DFT results

Task: estimate the PBEsol result for a neutral missing Te atom (site 2 of 2) in Bi3 Si1 Te4 Y8 (space group R-3m) (relative to the pure elements, supercell of 32 atoms).
Answer: formation enthalpy 3.76 eV

Q: What does PBEsol give for La1 P1 Se1 (space group Pnma)?
A: The average volume per atom is 23.2 A^3/atom.

Task: estimate the LDA result for a neutral F self-interstitial in Cs1 F6 Hg1 Sc1 (space group P312) (relative to the pure elements, supercell of 27 atoms) (remark: doubtful: it includes the strain energy of another functional's geometry).
Answer: formation enthalpy 0.15 eV

Task: estimate the PBEsol result for W substituting for Ti (site 1 of 2) in Ti2NbMo3N6 (space group R3) (1 in 8) (remark: doubtful).
Answer: substitution energy E_sub 2.56 eV

Q: What does PBEsol give for La4Hf3O12 (space group R-3) (remark: doubtful)?
A: The direction-averaged hole mass m_h (harmonic mean) is 1.123 mₑ.

Q: What does HSE06 give for a (110)-oriented surface of Ir2 Ru1 W3 (space group P4/mmm) (thickness t = 7.8 Å) (remark: doubtful: it includes the strain energy of another functional's geometry)?
A: The surface formation energy is 3.76 J/m².

Task: estimate the r2SCAN result for a (110)-oriented surface of Co1 Ni2 V3 (space group P4/mmm) (thickness t = 3.5 Å).
Answer: avg. NN distance r_NN 2.348 Å, distance between the top and bottom atomic planes of the slab 1.748 Å and minimum interatomic distance 2.307 Å

Task: estimate the PBEsol result for a (100)-oriented surface of Ag4 Al5 (space group P-1) (thickness t = 12.1 Å) (remark: doubtful).
Answer: electronic density of states near the Fermi level (within about 0.2 eV) 0.371 states/eV per atom

Task: estimate the HSE06 result for Nb1 S4 Ta1 (space group I41md).
Answer: computed band gap E_g 0.00 eV

Task: estimate the r2SCAN result for a neutral missing Sn atom in Pd3 Sn1 (space group I4/mmm) (supercell size: 32 atoms, chemical potential limit: Pd-rich).
Answer: formation enthalpy 1.02 eV

In the lab, bulk Ge1 Pt1 Yb1 (Pnma) shows a band gap of 0 eV (a metal, no gap).
Q: What does PBEsol give for a (001)-oriented surface of Ge1 Pt1 Yb1 (space group Pnma) (thickness t = 11.2 Å)?
A: The computed band gap E_g is 0.00 eV.

Q: What does PET-OMAD-S (machine-learned potential) give for the (001) surface of VW2Si6 (space group C222) (12.9 Å film)?
A: The surface formation energy is 2.04 J/m².

Q: What does PBEsol give for a neutral Ga-on-Zn antisite defect (4-fold site) in Ca2 Ga4 Si1 Zn3 (space group P-4m2) (calculated in a cell of 30 atoms)?
A: The electronic density of states near the Fermi level (within about 0.4 eV) is 0.246 states/eV per atom.

Task: estimate the SCAN+rVV10 result for a (110)-oriented surface of Cu1 Mo1 (space group P4/mmm) (thickness t = 9.0 Å).
Answer: work function φ 4.39 eV

Q: What does PBEsol give for Au3 In2 Pd4 (space group C2/m) (remark: without LO-TO splitting)?
A: The highest optical phonon frequency at Γ is 180 cm^-1.

Q: What does HISS give for a neutral Te-on-Se antisite defect (site 2 of 2) in a sheet of Mo4 S5 Se2 Te1 (calculated in a cell of 36 atoms)?
A: The computed largest E_g near the Fermi energy is 2.089 eV and the computed energy separation between the highest filled and lowest empty states is 2.089 eV.

Task: estimate the r2SCAN+D3(BJ) result for a 2D sheet of S1 Se3 Sn2 (space group P2/m) (number of layers: 1).
Answer: ΔE_f -0.39 eV atom⁻¹

Task: estimate the SevenNet-0 (machine-learned potential) result for Pd1 Si4 Ti2 Zr1 (space group Pm).
Answer: ΔE_f -0.69 eV atom⁻¹

Task: estimate the PBEsol result for a Mn atom occupying a Mo lattice site in Mo2 Ta3 (space group I4/mmm) (1 in every 10 substituted).
Answer: electronic density of states near the Fermi level (within about 0.4 eV) 0.823 states/eV per atom

Q: What does HSE06 give for caesium tribromide (space group R-3m)?
A: The lattice constant a is 6.655 Å, the lattice constant c is 12.57 Å, the ρ_calc is 3.851 g/cc, the avg. NN distance r_NN is 2.841 Å and the minimum interatomic distance is 2.539 Å.

Q: What does r2SCAN give for a (100) film of KGeF3 (about 14 Å thick (on the ordered crystal's own axes))?
A: The computed band gap E_g is 3.96 eV.

Q: What does HSE06 give for a Co atom occupying a Pt lattice site in Cu1 Pt1 Zr4 (space group P4/mmm) (1 in every 4 substituted)?
A: The substitution energy E_sub is 1.37 eV.

Task: estimate the LDA result for a neutral interstitial H atom in Mo1 Ni8 (space group I4/mmm) (calculated in a cell of 27 atoms).
Answer: electronic density of states near the Fermi level (within about 0.4 eV) 1.186 states/eV per atom

As measured, VO2 (monoclinic M1, P21/c) has a bulk modulus of 194 GPa (single crystal, 300 K, single-crystal XRD equation of state).
Task: estimate the PBEsol result for vanadium(IV) oxide (space group C2/m).
Answer: incompressibility 159 GPa

Task: estimate the HSE06 result for a (110)-oriented surface of double perovskite barium holmium niobate (thickness t = 5.9 Å).
Answer: net spin moment 0.40 Bohr magnetons per atom

Q: What does PBEsol give for a neutral interstitial O atom in Al6 Cu2 Ir1 Ru3 (space group P4/mmm) (calculated in a cell of 48 atoms)?
A: The electronic density of states near the Fermi level (within about 0.4 eV) is 0.478 states/eV per atom.

Q: What does AM05 give for Mo1 Ti3 Zn2 (space group Cmmm)?
A: The computed band gap E_g is 0.00 eV.

Q: What does M06-SX give for Cd1 Ga2 Se2 Te2 (space group C2)?
A: The computed largest E_g near the Fermi energy is 2.147 eV and the computed energy separation between the highest filled and lowest empty states is 2.147 eV.

Task: estimate the r2SCAN result for a neutral missing Fe atom in Fe1 Ni1 O6 Sr2 (space group Fm-3m) (calculated in a cell of 40 atoms).
Answer: electronic density of states near the Fermi level (within about 0.4 eV) 0.491 states/eV per atom, degree of spin polarisation around E_F -50.67 % and largest local spin magnetic moment μ_spin 2.820 Bohr magnetons

Q: What does HSE06 give for a (001)-oriented surface of Al2 Au1 Ca1 (space group Cmcm) (thickness t = 7.0 Å) (remark: doubtful: it includes the strain energy of another functional's geometry)?
A: The surface formation energy is 1.33 J/m².

Task: estimate the r2SCAN result for an Ag atom occupying a Ca lattice site in C2 Ca1 Cd1 O6 (space group R-3) (1 in every 4 substituted).
Answer: lattice constant a 4.969 Å, lattice constant c 16.54 Å, ⟨d_NN⟩ (dopant site, 6-fold coordination) 2.338 Å and atomic volume change ΔΩ/Ω_0 -0.685 %

Q: What does PBEsol give for a (100)-oriented surface of Ba1 Ge3 Pd1 (space group I4mm) (thickness t = 4.5 Å)?
A: The surface formation energy is 0.84 J/m².